Calculations on rock-salt PbSe (Fm-3m) with GGA-PBEsol yield a formation enthalpy of -0.54 eV/atom. Experimentally, it has a formation enthalpy of -103.2 kJ/mol (clausthalite, 298 K).
Calculations on InAl2P2As (I-4m2) with PBE+D3(BJ) (remark: doubtful) yield an electron effective mass m* of 0.34 mₑ.
Calculations on InAlN2 (P3m1) with GGA-PBEsol yield a formation enthalpy of -0.66 eV/atom.
With SevenNet-l3i5 (machine-learned potential), we obtain for PtCu3 (Pm-3m) (+1.5% biaxial strain in the (111) plane) a total energy per atom referenced to zero strain of 5.164 meV/atom and an average in-plane stress (tensile positive) of 4.116 GPa.
Calculations on Ag2In3 (P-3m1) with GGA-PBEsol (remark: without LO-TO splitting) yield a highest optical phonon frequency at Γ of 139 cm^-1.
With GGA-PBE, we obtain for zinc-blende cadmium telluride ((001) in-plane biaxial strain of +3.6%) a harmonic average of the effective mass of holes over crystal directions of 0.101 mₑ, a total energy per atom referenced to zero strain of 10.31 meV/atom and an average in-plane stress (tensile positive) of 1.232 GPa. When unstrained CdTe (F-43m) is measured, the hole mass is 0.72 mₑ (of the heavy hole).
Calculations on TlH3 (Pm-3m) with GGA-PBEsol yield a formation enthalpy of 0.51 eV/atom.
Calculations on Mo (Im-3m) (at 15 GPa) with r²SCAN yield an intrinsic resistivity at 300 K of 4.5 μΩ cm. When Mo (Im-3m) at ambient pressure is measured, the resistivity is 5.34 μΩ cm (polycrystal, 293 K, handbook value).
Calculations on shandite-type Ni3Sn2S2 with GGA-PBEsol yield a lattice parameter a of 5.424 Å, a unit cell dimension c of 13.03 Å, a ρ of 7.168 g cm⁻³, an average nearest-neighbor distance ⟨d_NN⟩ of 2.315 Å, a shortest bond length from Ni to its first coordination sphere of 2.163 Å and a d_max from Ni to its first coordination shell of 2.163 Å. As measured, Ni3Sn2S2 (R-3m) has a = 5.471, c = 13.209 Å (powder neutron diffraction at room temperature) and a density of 6.97 g/cm³ (rhombohedral, calculated from X-ray cell).
With PBE0, we obtain for Sr2CaNSb (P4/mmm) a calculated band gap E_g of 1.50 eV.
With r²SCAN, we obtain for VW2MoC4 (Pmm2) a volume per atom of 10.1 A^3/atom.
With GGA-PBEsol, we obtain for CdZnS2 (P-4m2) (at 1 GPa) a frequency of the lowest Γ-point optical mode (negative values denote imaginary frequencies) of 60.11 cm^-1, a κ_l,avg (300 K) of 13.93 W/m-K, a κ_lat ⊥ c at 300 K of 14.37 W/m-K, a lattice thermal conductivity parallel to c (300 K) of 13.06 W/m-K and an isotropic average of the lattice thermal conductivity tensor at 300 K in the absence of isotopic disorder of 14.87 W/m-K.
With GGA-PBEsol, we obtain for YAl2 (Fd-3m) a density of states within about 0.2 eV of the Fermi energy of 0.598 states/eV per atom, a directionally averaged bare plasma frequency of 3.509 eV and a bulk resistivity × MFP, directional mean of 17.35 10⁻¹⁶ Ω m².
With DFT-LDA, we obtain for CdHg3S4 (P-43m) a volume per atom of 24.5 A^3/atom.
Calculations on GeSSe (P3m1) (-1% [0001] uniaxial strain) with HSE yield a calculated band gap E_g of 0.68 eV.
Calculations on MoCoRhCu (I-4m2) with GGA-PBEsol yield a ρ of 10.67 g cm⁻³, an average nearest-neighbor distance ⟨d_NN⟩ of 2.574 Å, a lattice parameter a of 3.640 Å, a unit cell dimension c of 7.547 Å and a mean Rh-site bond distance (CN = 12) of 2.605 Å.
Calculations on Li3Sb (Fm-3m) (-1.6% biaxial strain in the (001) plane) with CHGNet 0.3.0 (machine-learned potential) yield a total energy per atom referenced to zero strain of -0.837 meV/atom and an average in-plane stress (tensile positive) of 0.395 GPa.
With GGA-PBEsol, we obtain for α-diplatinum silicide (+3% equibiaxial strain in (001), other strain components zero) a density of states within about 0.2 eV of the Fermi energy of 0.354 states/eV per atom, a mean Fermi speed of 7.799 10⁵ m/s, a directionally averaged bare plasma frequency of 6.723 eV, an ab-plane unscreened plasma frequency of 5.798 eV, an intraband plasma energy for polarisation parallel to the c axis of 8.267 eV and a bulk resistivity × MFP, directional mean of 11.20 10⁻¹⁶ Ω m².
Calculations on TiNbMoAl5 (P4/mmm) with GGA-PBE yield a density of states within about 0.2 eV of the Fermi energy of 0.581 states/eV per atom.
Calculations on Lu (P63/mmc) (-2% uniaxial strain along [0001]) with GGA-PBEsol (remark: without LO-TO splitting) yield a highest optical phonon frequency at Γ of 136 cm^-1.
With PET-OMAD-S (machine-learned potential), we obtain for CuAu-ordered InGaP2 (P-4m2) a shear sound speed (polycrystalline) of 2.767 km s⁻¹ and a θ_D^el of 324.7 K.
Calculations on Ta2WRu (P4/mmm) with r²SCAN yield a volume per atom of 16.3 A^3/atom.
Calculations on Mo2RhPt (P4mm) with r²SCAN (remark: without LO-TO splitting) yield a highest optical phonon frequency at Γ of 272 cm^-1.
With GGA-PBEsol, we obtain for NaMgAs (P4/nmm) ((001) in-plane biaxial strain of +2%) a lattice parameter a of 4.463 Å, a unit cell dimension c of 7.029 Å, a ρ of 2.898 g cm⁻³, an average nearest-neighbor distance ⟨d_NN⟩ of 2.778 Å, a shortest bond length from Na to its first coordination sphere of 2.944 Å and a d_max from Na to its first coordination shell of 3.673 Å. In the lab, unstrained NaMgAs (P4/nmm) shows a = 4.417, c = 7.13 Å (diffraction).
Calculations on GaInN2 (P-4m2) with GGA-PBEsol yield a c33 of 219.4 GPa, a c44 of 103.8 GPa, a Poisson's ratio (Voigt–Reuss–Hill average) of 0.300, an empirically estimated Vickers hardness of 11.03 GPa, a polycrystalline longitudinal sound velocity of 6.215 km s⁻¹ and a shear sound speed (polycrystalline) of 3.323 km s⁻¹.
With LAK, we obtain for pyrite-type MgSe2 (remark: doubtful) a harmonic average of the effective mass of holes over crystal directions of 0.803 mₑ.
With PET-OMAD-S (machine-learned potential), we obtain for TaHfWC3 (I4mm) a frequency of the lowest Γ-point optical mode (negative values denote imaginary frequencies) of 85.92 cm^-1.
Calculations on Ag2CuSn (I-4m2) with GGA-PBEsol yield a c33 of 128.8 GPa, a c44 of 37.46 GPa, a directionally averaged bare plasma frequency of 6.637 eV, an ab-plane unscreened plasma frequency of 7.061 eV, an intraband plasma energy for polarisation parallel to the c axis of 5.694 eV and a bulk resistivity × MFP, directional mean of 12.31 10⁻¹⁶ Ω m².
With GGA-PBEsol, we obtain for L10 AuCu (remark: doubtful) a mean Fermi speed of 9.928 10⁵ m/s.
With GGA-PBEsol, we obtain for antifluorite lithium telluride (uniaxial [111] strain of +2.4%, laterally clamped) a calculated min. direct gap of 2.986 eV.
With GGA-PBEsol, we obtain for HgS (Cmc21) a volume per atom of 25.5 A^3/atom. Measurements on HgS (F-43m) find a volume of 25.05 Å³/atom (diffraction).
Calculations on wurtzite cadmium selenide (P63mc) ((0001) in-plane biaxial strain of -2%) with PBE+D3(BJ) yield a volume per atom of 28.3 A^3/atom. In the lab, unstrained CdSe (P63mc) shows a volume of 28.05 Å³/atom (diffraction).